Computed values

| Formula | Space group | Case | measured | Method | Remark | Result |
|---|---|---|---|---|---|---|
| HfMoS₃Te | P3m1 | - | - | r2SCAN+D3(BJ) | - | volume per atom 21.3 Å3/atom |
| Ti₂CuAl₅ | P4/mmm | - | - | PBEsol | - | elastic modulus C33 192.6 GPa; elastic modulus C44 72.68 GPa; Poisson's ratio (Voigt–Reuss–Hill average) 0.244; v_L (polycrystal) 7.173 km/s; v_t (polycrystal) 4.171 km/s; Debye temperature (elastic) 555.3 K |
| LaCuSb | I4₁md | at the lattice parameters of LaPtSb | - | LDA | - | N(E) within ~0.2 eV of E_F 0.721 states/eV per atom |
| Al₂RuCu | Fm3̄m | at the lattice parameters of Ti₂RuCu | - | LDA | - | lowest zone-centre optic mode frequency (negative when imaginary) 122.5 cm-1 |
| Ba₂SrPbTe₃S | Pm | - | - | vdW-DF-cx | - | formation energy per atom -1.64 eV per atom |
| Pb₂ZnSn₂S₅ | R3̄m | at the lattice parameters of Pb₂CdSn₂S₅ | - | HSE06 | - | theoretical bandgap energy 0.43 eV |
| AcGaF₆ | R3̄m | under 12 GPa | - | r²SCAN | - | volume per atom 11.7 Å3/atom |
| Li₂B₂STe₂Se | C2 | - | - | TPSSh | - | theoretical min. direct gap 2.169 eV |
| BaSbBiO₆ | P312 | - | - | AM05 | - | volume per atom 17.2 Å3/atom |
| SrCu₂SiAs | I4mm | at the lattice parameters of SrPd₂SiAs | - | r²SCAN | - | electrical resistivity at 300 K 27.5 μΩ cm |
| TaRuAs | F4̄3m | - | - | PBEsol | doubtful | average electronic part of the relative permittivity 20.01; orientationally averaged refractive index in the long-wavelength limit 4.473 |
| TiRuAuPt | Pmmm | at the lattice parameters of TiRuIrPt | - | r²SCAN | - | average distance from each atom to its closest neighbor 2.718 Å; mean bond length between the Au site and its 12 nearest neighbours 2.728 Å |
| Pb₃MgSe₂Te₂ | R3m | - | - | PBEsol | without LO-TO splitting | highest phonon wavenumber at q = 0 (without LO–TO splitting) 209 cm-1 |
| Ti6Te3Se | Amm2 | - | - | rMS-RPBEl | doubtful: it includes the strain energy of another functional's geometry | formation energy per atom -0.65 eV per atom |
| Zr₇NbPd₂ | Amm2 | - | - | PET-MAD-S 1.6 (machine-learned potential) | doubtful: the cell and its end members may not have kept one structure | energy relative to the composition-weighted average of Nb₄Pd and Zr₄Pd in their Fmmm forms 1.779 meV atom⁻¹ |
| LaYLuF₃Br₆ | Cm | - | - | rVV10 | - | Hill-averaged shear modulus G_H 14.38 GPa; Young's modulus (Voigt–Reuss–Hill average) 36.19 GPa; highest Gamma-point phonon wavenumber of the calculated cell 487.4 cm-1; energy relative to the composition-weighted average of YLu₂F₃Br₆ and La₂YF₃Br₆ in their C2/m forms 2.018 meV atom⁻¹; Poisson's ratio (Voigt–Reuss–Hill average) 0.258 |
| wurtzite BP | P6₃mc | biaxial ε_∥ = -1%, (0001) plane | unstrained BP (F-43m): volume = 11.77 Å³/atom (diffraction) | PET-OMAD-S (machine-learned potential) | - | volume per atom 11.4 Å3/atom |
| lonsdaleite Ge | - | -2% strain applied along the [11̄00] axis | - | vdW-DF3-opt2 | - | total energy per atom referenced to zero strain 3.517 meV atom⁻¹; stress along the uniaxial loading direction (positive for tension) -2.442 GPa |
| CsK₂YNb₂O₈ | P3̄m1 | - | - | PBEsol | doubtful | hole eff. mass (directional harmonic avg.) 3.802 m0 |
| Mg4RhPd2Au | R-3m | -1% uniaxial strain along [0001] | - | PBEsol | without LO-TO splitting | highest phonon wavenumber at q = 0 (without LO–TO splitting) 308 cm-1 |
| BaCa3Zn2 | P4mm | - | - | BLYP | - | lowest zone-centre optic mode frequency (negative when imaginary) 47.29 cm-1 |
| Al₅P₂As₃ | I4̄m2 | biaxial ε_∥ = -1%, (110) plane | - | PBEsol | - | total energy per atom referenced to zero strain 1.597 meV atom⁻¹; mean in-plane stress σ_∥ (positive = tensile) -1.183 GPa |
| MgCd4S5 | R3m | -3.6% biaxial strain in the (11-20) plane | - | HSE06 | - | lowest zone-centre optic mode frequency (negative when imaginary) 29.40 cm-1 |
| Ga₃BP₄ | P4̄m2 | biaxial ε_∥ = +0.75%, (001) plane | - | MACE-MPA-0+D3(BJ) (machine-learned potential) | - | total energy per atom referenced to zero strain 0.697 meV atom⁻¹; mean in-plane stress σ_∥ (positive = tensile) 0.841 GPa |